Calculated properties

When LiNbO3-type MgSnO3 is calculated with HSEsol, the volume per atom is 10.8 A^3/atom.
When a (010) slab of Mg2CdS3 (Cc) is calculated with r²SCAN+rVV10, the surface energy per unit area is 0.69 J m⁻².
When the (11-2) surface of SrLaTa2O3N3 (Cm) is calculated with DFT-r2SCAN, the surface energy per unit area is 1.46 J m⁻².
When Fe5Ir7 (Cmmm) is calculated with DFT-r2SCAN, the total magnetic moment per atom is 0.18 μ_B/atom.
We ran Boltzmann equation in r²SCAN+rVV10 on 1T-VCl2 (temperature: 300) and found that its mode-averaged phonon linewidth normalized by frequency at 300 K in r2SCAN with van der Waals corrections is 0.8 % and its relative coherence contribution to the lattice thermal conductivity at 300 K (BTE, r2SCAN) is 0.38 %.
We ran r²SCANh on Nd2Pd2O5 (P42/m) (remark: 4f levels left out) and found that its computed minimum direct band gap is 2.57 eV.
We ran r²SCAN+U on NiIrSbO6 (P4_2nm) and found that its enthalpy of formation is -1.30 eV per atom.
When Y2CS (R-3m) is calculated with r²SCAN+rVV10, the crystal density is 4.88 g/cm3, the decomposition energy ΔEd (compound minus competing phases) is -45 meV/atom and the atomization energy per atom is 6.44 eV per atom.
We ran PBE0 on Hf2ZrGeO8 (I-42m) and found that its enthalpy of formation is -3.15 eV per atom.
We ran DFT-r2SCAN on Mg2RuSn (P6_3/mmc) and found that its crystal density is 5.77 g/cm3, its decomposition energy ΔEd (compound minus competing phases) is 32 meV/atom, its atomization energy per atom is 3.42 eV per atom and its density of states at the Fermi level is 0.53 per eV per atom.
When SrGeOSe2 (P212121) is calculated with r²SCAN+rVV10, the shear modulus of elasticity is 18 GPa and the Young modulus is 45 GPa.
We ran Boltzmann equation in the hybrid HSE06 on Zn3WN4 (Pmn2_1) and found that its off-diagonal share of the lattice thermal conductivity at 300 K in an HSE06 BTE calculation is 0.50 %, its ratio of κL along the most conductive direction to that along the least conductive at 300 K (Boltzmann transport, HSE06) is 1.24, its smallest principal value of the HSE06 BTE lattice thermal conductivity tensor at 300 K is 33.01 W/(m·K), its average phonon broadening relative to mode frequency at 300 K from the BTE with the HSE06 hybrid functional is 0.66 %, its orientationally averaged κph at T = 300 K from the BTE with HSE06 force constants is 36.79 W/(m·K) and its average lattice thermal conductivity at 300 K for a grain size of 50 nm (HSE06) is 10.0 W/(m·K).
We ran DFT-r2SCAN on ScRu2B3 (Cmcm) and found that its principal plasma energy ratio ħω_p,mid/ħω_p,max is 0.64, its solar absorptivity of a planar surface is 48 %, its visible light transmittance of a film 10 nm thick is 15 %, its −Re(ε)/Im(ε) at a wavelength of 633 nm is 0.00, its reflectivity R(λ = 633 nm) is 50 % and its reflectance difference between polarizations at 633 nm is 12 points.
When ZrAl2Si (I-4m2) is calculated with DFT-r2SCAN, the r2SCAN resistivity of a square wire of width 8 nm at 300 K, including any spin-orbit correction is 66.6 μΩ·cm, the r2SCAN Drude scattering time τ of electrons at 300 K, including any SOC correction is 19.3 fs, the ρph(77 K) from Ziman's formula (r2SCAN, with any SOC correction) is 4.12 μΩ·cm, the r2SCAN plasma energy including any spin-orbit correction is 2.74 eV, the temperature coefficient of resistivity (TCR) due to electron-phonon scattering at 300 K is 0.385 % per K and the maximum-to-minimum directional resistivity ratio from r2SCAN with any spin-orbit coupling correction is 2.18.
When CaScPt2 (P4/mmm) is calculated with r²SCAN, intrinsic part, bands filled at 300 K, the spin Hall conductivity σSH from the r2SCAN meta-GGA is 166 ħ/e S/cm and the r2SCAN spin Hall conductivity with spin polarization parallel to the spin current is 195 ħ/e S/cm.
When K2Ti4O9 (C2/m) is measured, the band gap is 3.54 eV (optical absorption edge). We ran DFT-HSE06 on K2Ti4O9 (C2/m) and found that its computed band gap Eg is 4.82 eV.
We ran DFT-r2SCAN on a (331) slab of InNbO3 (Fd-3m) and found that its surface energy per unit area is 0.81 J m⁻².
When SrLa2WO7 (P21/c) is calculated with DFT-r2SCAN, the K0 is 106 GPa.
We ran the Bethe-Salpeter equation for an X-ray absorption spectrum (on r²SCAN's bands) on P (C2/m) (remark: at one of P's 3 sites) and found that its σ_abs at the first P K-edge XAS peak (BSE) is 0.76 Mb.
When HfTi2Sn (Cmcm) is calculated with DFT-r2SCAN, the rms electron velocity at the Fermi level is 2.19 10⁵ m/s, the plasma frequency for light polarized along a is 1.81 eV, the ħω_p,b is 1.63 eV and the ωp,c is 1.14 eV.
When NaCaMgFeSi4O12 (C2) is calculated with r²SCAN+U, with HSE06's ε∞, the highest zone-centre vibrational frequency including the LO shift is 1140 cm⁻¹.
When a (11-1) slab of Cs2GeSe3 (C2/m) is calculated with r²SCAN+rVV10, the ionization energy is 4.41 eV.
When SrNb2O4 (Pbcm) is calculated with DFT-r2SCAN, the proportion of the positive part of the thermal expansion coefficient α at 300 K cancelled by phonons with Grüneisen parameter γ < 0, from the r2SCAN functional is 0.00 %, the fully quasi-harmonic mean linear thermal expansivity at T = 300 K computed with r2SCAN is 6.3 10⁻⁶/K and the mean thermal pressure coefficient over 300–1000 K (r2SCAN) is 3.42 MPa/K.
When In4PS3 (I4/mmm) is calculated with anisotropic Eliashberg theory in r²SCAN, the anisotropic Eliashberg Tc with the r2SCAN functional (incl. SOC correction, if any) is 10.0 K.